According to r2SCAN+DMFT at 600 K with J = 1.1 eV and a fixed double counting, paramagnetic, with an assumed rate for phonons, C15 LuFe2 (Fd-3m) (j: 1.1, double counting: fixed, bands: r2scan, kelvin: 600) has a paramagnetic-state electrical resistivity at 600 K from dynamical mean-field theory of 127 μΩ cm.

According to r2SCAN+U+rVV10, Na3Co2SbO6 (C2/m) has a volumetric mass density of 5.11 g/cc and a formation energy ΔEcp relative to the most competing phases of -51 meV/atom.

At the HSE06 level, C2Cl4F2 (C2/m) shows a theoretical electronic band gap of 6.48 eV.

According to LDA, alpha-WB (No. 141) has a volumetric mass density of 16.03 g/cc, a formation energy ΔEcp relative to the most competing phases of -83 meV/atom and a DOS at the Fermi level of 0.29 per eV per atom. When it is measured, the density is 15.2 g/cm³ (298 K).

At the r2SCAN level, Tb2TeS2(100) surface (No. 62) shows a surface energy γ of 0.49 J/m2.

At the r2SCAN+U level, zincblende CoO (No. 216) shows a volumetric mass density of 5.25 g/cc and a formation energy ΔEcp relative to the most competing phases of -69 meV/atom. Experimentally, CoO (NaCl structure, Fm-3m) has a density of 6.438 g/cm³.

According to r2SCAN+U+rVV10, Cr3O8 (No. 12) has a volumetric mass density of 3.45 g/cc and a formation energy ΔEcp relative to the most competing phases of 99 meV/atom.

At the r2SCAN+rVV10 level, CuAlTeS (Cc) shows a lattice thermal conductivity along the most conductive direction at 300 K (BTE, r2SCAN) of 8.68 W/(m K).

According to r2SCAN, Ta2Nd3N6 (No. 139) (spin-restricted) has a V/N of 14.7 A^3/atom.

According to HSE06, Ga4CdSb4Se (No. 160) has a theoretical minimum direct band gap of 0.80 eV.

According to an optimally tuned hybrid (PBE-based, with a spin-orbit correction), β-GaNaO2 has an offset of the lowest direct gap above the band gap, calculated with the optimally tuned hybrid of 0.00 eV.

According to r2SCAN, cubic GeTe (Fm-3m) has a shear modulus of elasticity of 46 GPa and a Young's modulus E of 106 GPa. When GeTe (R3m) is measured, the shear modulus is 23.4 GPa (ultrasonic pulse-echo time of flight) and the Young's modulus is 50.9 GPa (resonant ultrasound spectroscopy at room temperature).